{"formula": "C6H6O7", "sg": "P2_12_12_1, No. 19", "case": "under an applied pressure of 0.5 GPa", "xc": "r2SCAN+rVV10", "remark": "doubtful", "electron effective mass m* [mₑ]": 5.36}
{"formula": "Cu3AgNi2", "sg": "P4/mmm, No. 123", "xc": "EAM (force field)", "remark": "doubtful: it relaxed to a cell whose proportions differ from the given one's by over 8%", "GH [GPa]": 38.97, "VRH-averaged elastic modulus E [GPa]": 104.9, "single-crystal elastic constant C11 [GPa]": 173.0, "single-crystal elastic constant C12 [GPa]": 55.31, "single-crystal elastic constant C13 [GPa]": 102.9, "single-crystal elastic constant C33 [GPa]": 167.8}
{"formula": "MoWO6", "sg": "R3m, No. 160", "xc": "DFT-HSE06", "calculated lowest direct band-gap energy E_dir [eV]": 3.372}
{"formula": "Ag2Mn", "sg": "C2/m, No. 12", "xc": "DFT-PBEsol", "lattice parameter a [Å]": 8.999, "lattice parameter b [Å]": 3.931, "c [Å]": 5.659, "mass per unit volume [g/cm^3]": 9.470, "mean NN distance [Å]": 2.759, "conventional unit cell angle β [deg]": 108.5}
{"formula": "LiCsTeBr4Cl2", "sg": "C2, No. 5", "case": "under an applied pressure of 4 GPa", "xc": "sX-LDA", "calculated E_gap [eV]": 2.74}
{"formula": "SnIn4Te4", "sg": "Pa-3, No. 205", "xc": "BEEF-vdW", "electron effective mass m* [mₑ]": 0.07}
{"formula": "orthorhombic AlKO2", "case": "under biaxial strain of -0.8% in the (001) plane", "xc": "DFT-PBEsol", "volume [Å^3/atom]": 14.1, "observed": "unstrained AlKO2 (Pbca): volume 14.35 Å³/atom (300 K, diffraction)"}
{"formula": "CrAg5", "sg": "C2/m", "xc": "mTASK", "electronic DOS in a window of about ±0.4 eV centered on the Fermi energy [states/eV per atom]": 0.259, "maximum site-projected spin moment [Bohr magnetons]": 4.295}